Relaxed structures from a DFT study of interstitial W in Dy2O3 (Ia-3)

They can include metastable forms and reference structures, such as a clean host or a free molecule. Learned potentials proposed many of the starting structures, and made any amorphous part.

A periodic cell (Dy32O48W, charge +4, atomic moments summing to 1.9 μB), relaxed in r2SCAN with forces of up to 0.11 eV/Å left:
81
Lattice="0 0 -10.5989 0 10.5989 0 10.5989 0 0" pbc="T T T"
Dy 7.911 7.57 -10.581
O 3.456 1.337 -9.543
O 6.8 3.93 -9.545
O 1.506 6.658 -9.524
O 9.041 9.153 -9.498
W 1.295 1.273 -9.369
O 9.789 1.385 -9.253
O 1.12 3.291 -9.237
O 3.929 4.263 -9.166
O 6.358 6.804 -9.211
O 4.262 9.093 -9.205
O 1.344 9.82 -9.242
O 6.67 1.078 -9.098
O 9.265 6.3 -9.084
Dy 5.314 2.69 -8.252
Dy 10.58 7.904 -8.267
Dy 2.354 5.307 -7.902
Dy 7.578 5.326 -7.935
Dy 8.283 10.574 -7.914
Dy 3.189 10.451 -7.804
Dy 5.346 7.915 -7.58
Dy 10.387 2.816 -7.424
O 1.343 1.12 -7.264
O 3.919 6.311 -6.805
O 6.692 9.559 -6.791
O 4.256 1.448 -6.679
O 6.309 3.8 -6.676
O 9.129 4.38 -6.681
O 1.057 6.793 -6.675
O 9.579 9.115 -6.661
O 1.419 3.923 -6.358
O 9.096 1.403 -6.327
O 6.79 6.682 -6.327
O 3.897 9.15 -6.242
Dy 2.684 2.356 -5.306
Dy 5.312 5.319 -5.286
Dy 10.589 5.35 -5.25
Dy 2.663 7.588 -5.283
Dy 7.951 8.282 -5.29
Dy 5.342 10.592 -5.258
Dy 10.55 10.584 -5.261
Dy 7.9 3.028 -5.243
O 6.791 1.389 -4.252
O 3.786 3.926 -4.296
O 1.513 9.257 -4.295
O 9.1 6.691 -4.221
O 1.075 1.507 -3.936
O 9.557 3.813 -3.898
O 4.269 6.8 -3.923
O 6.375 9.107 -3.917
O 3.918 1.059 -3.81
O 6.675 4.278 -3.806
O 1.386 6.353 -3.798
O 9.257 9.597 -3.787
Dy 5.32 2.663 -3.028
Dy 0.018 7.92 -3.038
Dy 7.563 0.025 -2.689
Dy 3.025 5.354 -2.691
Dy 2.332 10.574 -2.698
Dy 8.274 5.317 -2.648
Dy 10.571 2.693 -2.324
Dy 5.315 7.962 -2.324
O 9.167 1.1 -1.562
O 4.399 3.924 -1.47
O 1.42 4.236 -1.476
O 6.69 6.385 -1.5
O 3.938 9.575 -1.491
O 1.081 9.052 -1.435
O 6.307 1.521 -1.348
O 9.595 6.82 -1.342
O 9.12 3.947 -1.028
O 3.814 6.7 -1.045
O 6.826 9.263 -1.011
O 1.407 1.304 -0.774
Dy 10.236 10.261 -0.329
Dy 2.882 3.172 -0.174
Dy 10.584 5.352 -0.064
Dy 7.913 2.337 -0.022
Dy 5.356 5.364 -0.011
Dy 2.687 8.283 -0.034
Dy 5.333 10.563 -0.017

A periodic cell (Dy64O96W, charge +4, atomic moments summing to 1.9 μB), relaxed in r2SCAN:
161
Lattice="-10.5989 -10.5989 0 -10.5989 0 -10.5989 0 -10.5989 -10.5989" pbc="T T T"
O -12.164 -12.035 -20.103
W -19.911 -19.925 -19.967
O -17.279 -16.943 -19.761
O -14.847 -14.407 -19.806
Dy -13.581 -15.906 -18.53
Dy -12.917 -10.626 -18.514
Dy -15.896 -13.241 -18.207
Dy -10.813 -7.788 -18.017
O -9.26 -9.49 -17.856
O -17.272 -14.881 -17.411
O -14.514 -11.645 -17.395
O -16.949 -19.751 -17.287
O -14.878 -17.409 -17.271
O -11.634 -12.085 -17.268
O -19.781 -17.286 -16.961
O -14.404 -14.531 -16.939
O -12.109 -9.196 -16.936
Dy -13.247 -18.21 -15.897
Dy -15.882 -15.882 -15.882
Dy -18.534 -13.583 -15.905
Dy -13.26 -12.921 -15.89
Dy -10.645 -10.633 -15.867
Dy -7.914 -8.249 -15.905
O -14.419 -19.808 -14.855
O -17.418 -17.27 -14.887
O -9.117 -11.959 -14.892
O -12.1 -14.521 -14.837
O -14.4 -9.23 -14.849
O -9.547 -9.085 -14.632
O -11.645 -17.398 -14.509
O -16.941 -14.403 -14.532
O -14.839 -12.097 -14.522
O -11.649 -6.785 -14.524
O -14.534 -16.941 -14.403
O -9.234 -14.852 -14.39
O -19.814 -14.85 -14.411
O -11.959 -11.617 -14.42
O -6.681 -9.531 -14.421
Dy -15.912 -18.534 -13.584
Dy -10.592 -13.246 -13.592
Dy -12.929 -15.889 -13.259
Dy -8.282 -10.597 -13.259
Dy -3.041 -10.585 -13.29
Dy -18.212 -15.896 -13.247
Dy -13.593 -10.591 -13.247
Dy -12.907 -5.292 -13.238
Dy -10.633 -18.511 -12.921
Dy -15.89 -13.257 -12.923
Dy -5.297 -13.234 -12.907
Dy -10.602 -7.947 -12.921
O -12.027 -20.106 -12.158
O -9.182 -16.976 -12.075
O -14.523 -14.839 -12.097
O -17.271 -11.64 -12.093
O -6.662 -11.634 -12.093
O -11.983 -9.545 -12.099
O -9.234 -6.338 -12.102
O -11.619 -14.418 -11.958
O -20.126 -12.144 -12.024
O -9.545 -12.101 -11.982
O -14.894 -9.11 -11.961
O -4.261 -9.075 -11.962
O -6.357 -6.781 -11.981
O -11.633 -3.759 -11.954
O -9.108 -9.23 -11.679
O -12.086 -17.264 -11.637
O -17.401 -14.513 -11.647
O -6.788 -14.522 -11.643
O -14.42 -11.958 -11.622
O -3.755 -11.951 -11.632
O -12.094 -6.661 -11.638
Dy -7.723 -18.025 -10.77
Dy -10.638 -15.858 -10.655
Dy -13.256 -13.587 -10.59
Dy -18.517 -12.917 -10.634
Dy -7.947 -12.919 -10.598
Dy -15.879 -10.633 -10.633
Dy -10.603 -10.603 -10.602
Dy -5.298 -10.602 -10.586
Dy -13.256 -8.281 -10.6
Dy -2.687 -8.271 -10.625
Dy -7.953 -7.615 -10.605
Dy -10.588 -5.298 -10.607
Dy -5.31 -5.304 -10.606
Dy -13.286 -3.036 -10.59
O -6.784 -9.233 -9.551
O -3.801 -6.671 -9.566
O -9.087 -14.639 -9.542
O -12.098 -11.986 -9.544
O -17.748 -9.261 -9.549
O -14.413 -6.67 -9.535
O -9.116 -3.842 -9.53
O -0.805 -9.216 -9.255
O -9.489 -17.904 -9.232
O -14.854 -14.394 -9.232
O -16.952 -12.107 -9.202
O -6.339 -12.101 -9.232
O -11.674 -9.108 -9.23
O -9.553 -6.779 -9.233
O -9.264 -0.764 -9.245
O -11.959 -14.901 -9.115
O -9.231 -11.682 -9.105
O -14.619 -9.545 -9.09
O -3.85 -9.53 -9.112
O -6.671 -6.343 -9.108
O -11.959 -4.26 -9.075
Dy -10.601 -13.26 -8.279
Dy -15.886 -7.909 -8.259
Dy -5.308 -7.95 -8.289
Dy -10.632 -2.691 -8.274
Dy -8.292 -5.303 -7.95
Dy -3.039 -5.274 -7.955
Dy -8.251 -15.895 -7.896
Dy -12.919 -10.601 -7.949
Dy -7.617 -10.603 -7.949
Dy -18.009 -10.747 -7.807
Dy -10.604 -7.95 -7.615
Dy -5.263 -2.697 -7.579
O -14.53 -11.641 -6.791
O -9.236 -9.551 -6.779
O -11.979 -6.354 -6.779
O -6.681 -4.263 -6.789
O -9.533 -14.417 -6.674
O -11.639 -12.096 -6.661
O -6.347 -9.108 -6.668
O -4.276 -6.786 -6.673
O -1.468 -6.218 -6.707
O -9.572 -3.798 -6.671
O -6.784 -11.979 -6.353
O -12.103 -9.232 -6.338
O -9.109 -6.668 -6.343
O -3.81 -3.916 -6.332
O -6.73 -1.441 -6.238
Dy -13.246 -12.904 -5.296
Dy -10.61 -10.588 -5.298
Dy -5.305 -10.605 -5.306
Dy -7.952 -8.289 -5.302
Dy -10.606 -5.305 -5.303
Dy -5.31 -5.298 -5.303
Dy -0.012 -5.248 -5.252
Dy -7.959 -3.024 -5.282
Dy -5.261 -0.005 -5.254
Dy -2.714 -7.57 -5.246
O -9.08 -11.963 -4.261
O -6.795 -6.673 -4.264
O -1.502 -3.915 -4.24
O -6.34 -3.797 -3.918
O -4.247 -1.493 -3.92
O -11.96 -11.629 -3.761
O -6.676 -9.568 -3.798
O -9.532 -9.115 -3.839
O -3.925 -6.328 -3.8
Dy -10.595 -13.283 -3.035
Dy -5.28 -7.957 -3.033
Dy -8.276 -10.638 -2.694
Dy -7.578 -5.251 -2.7
O -6.2 -6.699 -1.458
O -3.918 -4.233 -1.499
O -9.204 -9.296 -0.761
Dy -0.378 -0.351 -0.339
Dy -5.241 -5.239 -0.005

A periodic cell (Dy32O48W, charge +3, atomic moments summing to 2.9 μB), relaxed in r2SCAN with forces of up to 0.11 eV/Å left:
81
Lattice="0 0 -10.5989 0 10.5989 0 10.5989 0 0" pbc="T T T"
Dy 7.919 2.345 -10.582
Dy 5.29 5.315 -10.573
Dy 7.939 7.592 -10.568
Dy 2.642 8.289 -10.572
Dy 0.031 10.593 -10.562
Dy 2.691 3.027 -10.534
Dy 0.008 5.349 -10.539
Dy 5.256 10.598 -10.539
O 6.806 3.927 -9.574
O 9.084 9.263 -9.57
O 3.807 1.392 -9.523
O 1.498 6.691 -9.507
O 9.531 1.512 -9.22
O 1.044 3.818 -9.187
O 6.327 6.803 -9.208
O 4.225 9.106 -9.197
O 6.679 1.059 -9.084
O 3.925 4.278 -9.084
O 9.213 6.364 -9.089
O 1.345 9.596 -9.073
Dy 5.285 2.666 -8.295
Dy 10.582 7.925 -8.315
Dy 3.033 0.023 -7.961
Dy 7.578 5.354 -7.973
Dy 8.279 10.597 -7.955
Dy 2.315 5.315 -7.924
Dy 0.019 2.687 -7.594
Dy 5.289 7.963 -7.598
O 1.435 1.093 -6.837
O 9.198 4.276 -6.795
O 3.913 6.381 -6.781
O 6.665 9.581 -6.77
O 6.234 3.912 -6.738
O 9.514 9.05 -6.717
O 4.286 1.522 -6.624
O 1.008 6.813 -6.626
O 1.487 3.939 -6.306
O 6.786 6.701 -6.326
O 3.792 9.26 -6.292
O 9.203 1.356 -6.12
Dy 0.304 10.301 -5.588
Dy 7.799 3.169 -5.44
Dy 2.673 2.326 -5.288
Dy 0.01 5.323 -5.311
Dy 5.255 5.349 -5.29
Dy 2.678 7.573 -5.266
Dy 7.919 8.292 -5.303
Dy 5.282 10.575 -5.292
O 7.123 1.341 -4.203
O 3.802 3.926 -4.228
O 9.093 6.668 -4.212
O 1.553 9.17 -4.197
W 9.305 1.3 -3.989
O 0.835 1.399 -3.933
O 9.52 3.478 -3.948
O 4.241 6.799 -3.897
O 6.331 9.091 -3.883
O 9.249 9.769 -3.888
O 3.937 1.075 -3.775
O 6.67 4.265 -3.84
O 1.343 6.317 -3.766
Dy 0.008 7.931 -2.962
Dy 5.302 2.685 -2.945
Dy 3.014 5.32 -2.622
Dy 8.26 5.303 -2.602
Dy 2.311 10.584 -2.602
Dy 7.435 10.447 -2.484
Dy 5.251 7.915 -2.262
Dy 0.158 2.806 -2.12
O 9.264 1.087 -1.813
O 6.678 6.314 -1.491
O 3.903 9.561 -1.469
O 6.343 1.45 -1.353
O 4.291 3.799 -1.362
O 1.456 4.37 -1.378
O 9.544 6.803 -1.363
O 1.024 9.117 -1.349
O 1.512 1.406 -1.013
O 9.157 3.934 -1.024
O 3.802 6.68 -1.011
O 6.694 9.15 -0.918

A periodic cell (Dy64O96W, charge +3, atomic moments summing to 2.9 μB), relaxed in r2SCAN:
161
Lattice="-10.5989 -10.5989 0 -10.5989 0 -10.5989 0 -10.5989 -10.5989" pbc="T T T"
O -12.117 -11.961 -20.156
O -14.854 -14.405 -19.833
O -17.262 -16.942 -19.704
Dy -12.914 -10.617 -18.569
Dy -13.587 -15.899 -18.547
Dy -15.903 -13.257 -18.218
Dy -10.575 -7.922 -18.21
O -9.17 -9.52 -17.456
O -17.274 -14.842 -17.398
O -14.524 -11.638 -17.39
O -16.94 -19.679 -17.26
O -14.843 -17.384 -17.28
O -11.677 -12.156 -17.327
O -19.706 -17.273 -16.938
O -14.399 -14.517 -16.946
O -11.988 -9.254 -16.724
Dy -10.281 -10.917 -16.216
Dy -13.246 -18.214 -15.904
Dy -15.893 -15.904 -15.906
Dy -10.607 -15.896 -15.904
Dy -18.548 -13.593 -15.895
Dy -13.275 -12.911 -15.922
Dy -5.301 -10.604 -15.89
Dy -7.928 -8.284 -15.916
O -14.412 -19.832 -14.852
O -17.399 -17.277 -14.866
O -12.086 -14.458 -14.837
O -9.041 -12.027 -14.819
O -14.072 -9.264 -14.828
W -11.889 -9.308 -14.607
O -9.774 -9.209 -14.554
O -11.668 -7.125 -14.564
O -11.645 -17.384 -14.533
O -16.948 -14.403 -14.532
O -14.856 -12.115 -14.499
O -11.943 -11.424 -14.508
O -14.527 -16.945 -14.409
O -19.835 -14.89 -14.41
O -9.236 -14.856 -14.38
O -6.739 -9.537 -14.411
Dy -15.894 -18.551 -13.591
Dy -10.58 -13.269 -13.583
Dy -18.171 -15.884 -13.256
Dy -12.906 -15.902 -13.252
Dy -2.984 -10.605 -13.251
Dy -8.286 -10.623 -13.221
Dy -12.929 -5.306 -13.22
Dy -13.764 -10.759 -13.103
Dy -10.592 -18.55 -12.914
Dy -15.94 -13.299 -12.88
Dy -5.298 -13.248 -12.91
Dy -10.438 -7.803 -12.733
O -11.933 -9.528 -12.425
O -11.964 -20.151 -12.084
O -9.217 -16.953 -12.085
O -14.522 -14.869 -12.093
O -17.273 -11.646 -12.09
O -6.68 -11.646 -12.098
O -11.63 -14.397 -11.977
O -20.159 -12.095 -11.964
O -9.559 -12.09 -11.973
O -14.85 -9.158 -11.98
O -4.252 -9.11 -11.969
O -6.328 -6.793 -11.975
O -9.147 -6.234 -12.015
O -11.657 -3.817 -11.975
O -3.813 -11.98 -11.654
O -12.087 -17.269 -11.646
O -17.396 -14.522 -11.634
O -6.792 -14.533 -11.642
O -9.083 -9.199 -11.641
O -12.039 -6.681 -11.647
O -14.481 -12.05 -11.534
Dy -10.593 -21.189 -10.597
Dy -7.949 -18.209 -10.6
Dy -15.893 -15.902 -10.603
Dy -10.59 -15.903 -10.605
Dy -5.308 -15.889 -10.589
Dy -13.241 -13.625 -10.584
Dy -18.555 -12.907 -10.597
Dy -7.941 -12.918 -10.594
Dy -15.939 -10.607 -10.557
Dy -10.572 -10.625 -10.591
Dy -5.293 -10.607 -10.604
Dy -13.276 -8.268 -10.606
Dy -2.646 -8.291 -10.603
Dy -7.898 -7.581 -10.557
Dy -10.59 -5.258 -10.557
Dy -13.259 -2.987 -10.608
O -12.087 -11.962 -9.59
O -17.384 -9.214 -9.553
O -14.383 -6.678 -9.582
O -3.805 -6.675 -9.57
O -9.098 -14.523 -9.543
O -6.795 -9.232 -9.549
O -9.099 -3.92 -9.541
O -11.65 -9.091 -9.312
O -9.551 -17.397 -9.217
O -14.863 -14.4 -9.223
O -16.955 -12.099 -9.22
O -6.355 -12.099 -9.223
O -1.061 -9.111 -9.159
O -9.551 -6.791 -9.223
O -11.965 -14.848 -9.103
O -9.238 -11.621 -9.124
O -3.92 -9.567 -9.097
O -14.522 -9.54 -9.117
O -6.675 -6.334 -9.1
O -11.984 -4.253 -9.113
O -9.237 -1.036 -9.07
Dy -10.602 -13.248 -8.293
Dy -5.313 -7.956 -8.325
Dy -15.889 -7.938 -8.286
Dy -10.605 -2.683 -8.334
Dy -8.279 -15.894 -7.957
Dy -18.163 -10.592 -7.983
Dy -12.912 -10.599 -7.96
Dy -3.017 -5.257 -8
Dy -7.605 -10.595 -7.949
Dy -8.29 -5.297 -7.941
Dy -10.596 -7.95 -7.618
Dy -5.301 -2.642 -7.608
O -14.533 -11.637 -6.796
O -9.215 -9.548 -6.799
O -4.364 -6.716 -6.751
O -11.965 -6.34 -6.802
O -1.399 -6.341 -6.815
O -6.678 -4.242 -6.799
O -9.576 -14.423 -6.659
O -11.649 -12.099 -6.683
O -6.307 -9.11 -6.662
O -9.562 -3.77 -6.66
O -12.09 -9.23 -6.372
O -6.774 -11.959 -6.322
O -9.102 -6.665 -6.337
O -3.808 -3.924 -6.347
O -6.828 -1.361 -6.336
Dy -2.795 -7.434 -5.46
Dy -10.572 -15.891 -5.325
Dy -13.248 -12.918 -5.302
Dy -10.594 -10.603 -5.304
Dy -5.306 -10.624 -5.325
Dy -7.938 -8.285 -5.3
Dy -5.341 -5.258 -5.308
Dy -7.915 -3.034 -5.293
O -9.099 -11.982 -4.249
O -6.781 -6.676 -4.24
O -1.507 -4.012 -4.249
O -9.525 -9.107 -3.931
O -3.917 -6.347 -3.859
O -6.345 -3.813 -3.914
O -4.258 -1.503 -3.933
O -11.967 -11.672 -3.808
O -6.586 -9.547 -3.792
Dy -10.598 -13.259 -2.986
Dy -5.292 -7.921 -2.969
Dy -8.279 -10.601 -2.65
Dy -7.611 -5.308 -2.639
O -3.921 -4.282 -1.515
O -6.316 -6.814 -1.378
O -9.096 -9.232 -1.041
